First-principles data

* ScAlN₂ (space group I4₁/amd): TPSS (remark: doubtful: it includes the strain energy of another functional's geometry) E_form -1.56 eV/atom
* LaC6 (space group Pm-3m), on the lattice of LaB6: r²SCAN+rVV10 (remark: doubtful) DOS within ~0.2 eV of E_F 0.366 states/eV per atom
* GaAlAsSb (space group Pmm2): HSE06 (remark: doubtful: the step to a band edge, which was taken from another method's bands, may not hold here) computed band gap E_g 0.85 eV
* PtAl₃ (space group P2/m): PBE E_form -0.38 eV/atom
* HfZr₂Ti₂N₅ (space group I4/mmm), (110)-plane biaxial strain: +1.2%: PBE DOS within ~0.2 eV of E_F 0.420 states/eV per atom, E_strained − E_unstrained 5.475 meV per atom, mean in-plane stress σ_∥ (positive = tensile) 6.617 GPa
* rock-salt SnTe (space group Fm-3m): SevenNet-l3i5 (machine-learned potential) V/N 33.0 A^3/atom [experiment: volume 31.45 Å³/atom (diffraction)]
* RuCoNi2 (space group C2/m): LDA mean Fermi speed 2.229 10⁵ m/s
* InGaP₂ (space group Fdd2): PBEsol relative energy vs. Pmn21 ordering -7.955 meV per atom
* LiBa₃VO₆ (space group R3̄c): PBE+U net magnetization 0.00 μB per atom
* CdSnSi₂O₆ (space group C2/c), (001)-plane biaxial strain: -1.2%: SevenNet-l3i5 (machine-learned potential) E_strained − E_unstrained 1.835 meV per atom, mean in-plane stress σ_∥ (positive = tensile) -1.895 GPa
* KSe3Cl (space group R3m): HSE06@PBE computed lowest direct bandgap 1.960 eV
* HfZr₄CN₄ (space group Imm2), +2.25% [100]/[001] shear strain: PET-OMAD-S (machine-learned potential) E_strained − E_unstrained 3.856 meV per atom, tangential stress 4.633 GPa
* Ga₂Al₂GeO₈ (space group Cm), uniaxial [001] strain of +2%, laterally clamped: PBEsol mean nearest-neighbour distance 1.840 Å, shortest bond length from O to its first coordination sphere 1.772 Å, d_max from O to its first coordination shell 2.094 Å
* LuYPCl (space group R3m): LAK DOS within ~0.2 eV of E_F 0.325 states/eV per atom, mean Fermi speed 5.577 10⁵ m/s
* InAl2As2Bi (space group P3m1), on the lattice of InAl2As2Sb: LDA DOS within ~0.2 eV of E_F 0.167 states/eV per atom
* SbAs₇ (space group Pm), (100)-plane biaxial strain: +0.5%: PBE+D3(BJ) V/N 22.1 A^3/atom
* LuFeCrO₄ (space group R3m), uniaxial strain ∥ [0001]: +1.2%: PBE net magnetization 1.07 μB per atom
* Cs4GaNbCl12 (space group R-3m): HSE03 computed lowest direct bandgap 1.551 eV
* C15 HfZn₂ (space group Fd3̄m): PW91 DOS within ~0.2 eV of E_F 1.127 states/eV per atom
* FeNiAs₂O₈ (space group Pc): PBE+U V/N 17.1 A^3/atom
* V3GeN (space group Cmcm), at 10 GPa: PBEsol V/N 11.0 A^3/atom
* Ga3As2Sb (space group Imm2), +1.5% biaxial strain in the (001) plane, other dimensions held: PBEsol mean in-plane stress σ_∥ (positive = tensile) 1.962 GPa
* GaAlNAs (space group P3m1), (0001)-plane biaxial strain: -2%: PBE lattice parameter a 3.537 Å, lattice parameter c 18.21 Å, mass per unit volume 4.688 g cm⁻³, mean nearest-neighbour distance 2.093 Å, shortest bond length from As to its first coordination sphere 2.341 Å, d_max from As to its first coordination shell 2.514 Å
* VSnS₄, atomically thin sheet, -1% in-plane uniaxial strain perpendicular to the shortest lattice vector: PBEsol transverse in-plane strain ε_trans 0.299 %